| compound | space group | system | method | remark | WF [eV] | lab value |
|---|---|---|---|---|---|---|
| PbSiCTe | - | neutral tellurium antisite on the lead site (Te_Pb) in a sheet, 36-atom host supercell | GGA-PBE | doubtful | 3.39 | - |
| MgIn5 | - | (10-10) film, about 10 Å thick ({11-20} on the underlying hexagonal axes) | GGA-PBE | - | 3.94 | - |
| NiSi2 | Fm-3m | (111) surface, 12.6 Å film | GGA-PBE | - | 4.58 | NiSi2 (Fm-3m): work function = 5.03 eV |
| delta-tungsten mononitride(11-20) | - | 5.7 Å thick | WC | - | 4.30 | WN (phase not stated): work function = 5 eV |
| ordered In2Te0.5S2.5 | - | freestanding sheet | GGA-PBE | doubtful | 5.79 | - |
| MnNiO2(110) | P4/mmm | 4.4 Å thick | LDA | not the ground state | 4.36 | - |
| TiMo2 | Fmmm | (010) surface, 4.6 Å film | GGA-PBE | - | 4.50 | - |
| TiHfCN(110) | P4/mmm | 6.8 Å thick | LDA | - | 3.35 | - |
| Ga3PBi2(100) | Imm2 | 6.4 Å thick | LDA | - | 4.75 | - |
| indium bismuthide | - | (100) thin film, approximately 10 Å thick, with Sb on the outermost Bi sites | r²SCAN | - | 4.18 | - |
| PtTe2 | - | (10-10) film, about 10 Å thick, with S for the outermost Te | GGA-PBE | - | 5.69 | - |
| CsMn2P2(101) | I4/mmm | 10.9 Å thick | GGA-PBEsol | - | 3.84 | - |
| CoAl3 | R-3m | (11-20) surface, 4.2 Å film | LDA | - | 4.08 | - |
| WMo2(010) | Fmmm | 4.4 Å thick | GGA-PBEsol | - | 4.56 | - |
| NbMo2(100) | Fmmm | 6.4 Å thick | WC | - | 3.28 | - |
| manganese phosphorus trisulfide | C2/m | freestanding sheet, thickness 1 layer | rev-vdW-DF2 | not the ground state | 5.40 | MnPS3 (layered MPS3 structure, C2/m): work function = 5.45 eV (few layers, 13 layers, (001) face, ARPES secondary electron cutoff) |
| ordered Ta0.5Nb0.5Ru(100) | P2/m | 9.0 Å thick | r²SCAN | - | 4.44 | - |
| ThCr2Si2-type BaRh2As2 | I4/mmm | (101) surface, 3.8 Å film | r²SCAN | - | 4.37 | - |
| ordered Sc0.8Al0.2N(100) | C2/m | 13.5 Å thick | r²SCAN | - | 3.25 | - |
| Mn2FeGe(100) | Ama2 | 8.2 Å thick | GGA-PBEsol | - | 4.73 | - |
| ordered Zr0.5Ti0.5SeTe | - | iodine-on-selenium substitution (I_Se) (next to 2 Ti and 1 Zr) in a sheet, 25% I doping | rSCAN | doubtful | 4.78 | - |
| ZrWN2 | P-6m2 | (11-20) surface, 7.3 Å film | GGA-PBEsol | - | 2.90 | - |
| W2Re(001) | Fmmm | 19.8 Å thick | GGA-PBEsol | - | 5.06 | - |
| TiFeSb(110) | F-43m | 6.2 Å thick | GGA-PBEsol | - | 4.22 | - |
| iron palladium(10-10) | P6_3/mmc | 4.6 Å thick | GGA-PBEsol | - | 4.88 | - |
| Ge2P2Te | P-3m1 | freestanding sheet, thickness 1 layer | PBE+D3(BJ) | - | 4.92 | - |
| α-titanium(0001) | P6_3/mmc | 13.9 Å thick | GGA-PBEsol | - | 3.91 | work function = 4.45 eV ((0001) face) |
| H2CdO2 | - | phosphorus-on-oxygen substitution (P_O) in a sheet, 12.5% P doping | LDA | doubtful | 3.30 | - |
| platinum(001) | Fm-3m | 7.8 Å thick | GGA-PBEsol | - | 5.78 | Pt (Fm-3m): work function = 5.36 eV (approximate value) |
| Nb2CN(11-20) | R-3m | 6.3 Å thick | r²SCAN | - | 3.68 | - |
| CrMnTe2(10-10) | P-3m1 | 14.2 Å thick | GGA-PBEsol | - | 4.59 | - |
| ordered In0.25Al0.75(0001) | P6_3/mmc | 10.3 Å thick | RPBE | - | 3.66 | - |